Computed values

[DFT-PBE] Sr2CuO3 in Immm: DOS near EF (about ±0.4 eV) = 0.123 states/eV per atom
[revTPSS] rhombohedral Bi3Se4 in R-3m, P replacing Se (6-fold site), doped with 6.25% phosphorus (remark: doubtful): DOS near EF (about ±0.4 eV) = 0.286 states/eV per atom
[DFT-PBEsol] B2 SiRu, neutral interstitial C, periodic cell with 32 atoms (remark: doubtful): DOS near EF (about ±0.4 eV) = 0.279 states/eV per atom
[DFT (r2SCAN)] trigonal W2Ta2S3TeSe4 in P3m1: DOS near EF (about ±0.4 eV) = 0.402 states/eV per atom
[DFT (r2SCAN)] half-Heusler NiMnSb in F-43m: DOS near EF (about ±0.4 eV) = 0.275 states/eV per atom, spin polarisation near the Fermi level = 65.32 %, maximum atom-resolved spin moment = 3.896 μB; vs lab value: ordered moment = 3.85 μB (for Mn, XMCD sum rules)
[DFT-PBEsol] SnSi5Ge5C in Pm, neutral Ge interstitial, 24-atom cell: DOS near EF (about ±0.4 eV) = 0.131 states/eV per atom
[DFT-PBEsol] GeBiSbSe4, sheet: DOS near EF (about ±0.4 eV) = 0.147 states/eV per atom
[DFT (LDA)] tetragonal nickel in I4/mmm, substitutional Zn impurity, 12.5% Zn-doped, under +1.5% (001) epitaxial strain: DOS near EF (about ±0.4 eV) = 1.392 states/eV per atom, spin polarisation near the Fermi level = -43.78 %, net μ_spin per cell = 3.079 μB, maximum atom-resolved spin moment = 0.491 μB